First-principles data

| Crystal | Symmetry | Method | Remark | Result | expt. |
|---|---|---|---|---|---|
| AgInS2 | Pmn21 | DFT-PBEsol | - | volume 24.1 Å³/atom | AgInS2 (R-3m): volume 19.76 Å³/atom (diffraction) |
| K3HCl2 | P-3m1 | DFT (LDA) | - | electron effective mass 0.46 m_e | - |
| In5PSb4 | I-4 | HSE12 | - | theoretical smallest direct gap 0.632 eV | - |
| Nb3Cu | Cmmm | rev-vdW-DF2 | without LO-TO splitting | highest zone-center phonon 226 cm-1 | - |
| HgZn3Te2S2 | Cm | DFT-r2SCAN | doubtful | hole mass (harmonic mean over directions) 0.475 m_e | - |
| MnCoNiTl | F-43m | DFT-PBEsol | - | density of states within about 0.2 eV of the Fermi level 0.446 states/eV per atom; mean Fermi velocity 4.754 10⁵ m/s; spin polarisation near the Fermi level 3.49 %; shear modulus (Hill average) 54.92 GPa; Young's modulus (Hill average) 147.9 GPa; elastic constant C11 196.5 GPa | - |
| Ca2MgAl3 | R-3m | DFT-r2SCAN | - | resistivity at 300 K 12.6 μΩ cm | - |
| TiPtS2Se2 | P-3m1 | rVV10 | - | lowest optical phonon at the zone centre (negative if imaginary) 33.61 cm⁻¹ | - |